DFT results

HgCd₄S₅ (I4̄) was studied in Stillinger-Weber (force field), where its bulk modulus equals 62 GPa.

Within PET-MAD-S 1.6 (machine-learned potential), Ga₇As₂Sb₅ (R3m) is found to have a bulk modulus of 53 GPa.

Sn₃Ag₅Co₄ (P3m1) was studied in MACE-MPA-0 (machine-learned potential), where its bulk modulus equals 97 GPa.

Within PBE, Mn₃B (Cmcm) (remark: doubtful) is found to have a bulk modulus of 300 GPa.

Zn₅MgO₆ (R3) was studied in SevenNet-l3i5+D3(BJ) (machine-learned potential), where its bulk modulus equals 133 GPa.

WSiC2 (P3m1) was studied in PET-OMat-S (machine-learned potential), where its bulk modulus equals 220 GPa.

Within r2SCAN, NbP (niobium phosphide) (I4₁md) is found to have a bulk modulus of 192 GPa. In the lab, it shows a bulk modulus of 207 GPa (synchrotron XRD in a diamond anvil cell).

Within LDA, SnSi₅ (Imm2) is found to have a bulk modulus of 85 GPa.

Li2AgIn (F-43m) was studied in r2SCAN, where its bulk modulus equals 49 GPa.

Mo (molybdenum) was studied in PBEsol, where its bulk modulus equals 278 GPa. In experiments on it, the bulk modulus is 261.2 GPa (bcc, polycrystal, 293 K).

Within SevenNet-l3i5 (machine-learned potential), Ni₂IrCoSi₄ (Pm) is found to have a bulk modulus of 181 GPa.

Within GFN1-xTB (tight binding), rocksalt vanadium nitride is found to have a bulk modulus of 158 GPa. As measured, VN (Fm-3m) has a bulk modulus of 267.7 GPa (film, from elastic constants measured by line-focus acoustic microscopy).

Within PET-OMAD-S (machine-learned potential), Ti₃HfCN (Amm2) is found to have a bulk modulus of 183 GPa.

SnSi₃ (P4̄m2) (fixed GeSi₃ cell) was studied in AM05, where its bulk modulus equals 118 GPa.

Within PBE, Co₃IrGeSi₃ (R3) is found to have a bulk modulus of 209 GPa.

Cu2GaInO4 (P-3m1) was studied in r2SCAN, where its bulk modulus equals 152 GPa.

Within PBE, Cu2O (Pn-3m) is found to have a bulk modulus of 113 GPa. As measured, it has a bulk modulus of 110 GPa (cuprite, 300 K, adiabatic).

L12 Ni3Pt (Pm-3m) was studied in vdW-DF2, where its bulk modulus equals 159 GPa.

Within PET-OMAD-S (machine-learned potential), wurtzite aluminum arsenide (P6₃mc) is found to have a bulk modulus of 70 GPa. Measurements on AlAs (zincblende, F-43m) find a bulk modulus of 77 GPa.

HfOS (P213) was studied in optB88-vdW, where its bulk modulus equals 148 GPa.

SnTi₂Pb₃O₉ (Pm) was studied in MACE-MPA-0 (machine-learned potential), where its bulk modulus equals 74 GPa.

PbCs₂F₆ (Fm3̄m) (fixed Cs₂GeF₆ cell) was studied in PET-MAD-S 1.6 (machine-learned potential), where its bulk modulus equals 23 GPa.

AlYN₂ (P3̄m1) was studied in PET-OMat-S (machine-learned potential), where its bulk modulus equals 178 GPa.

WNb (Pm3̄m) was studied in WC, where its bulk modulus equals 253 GPa.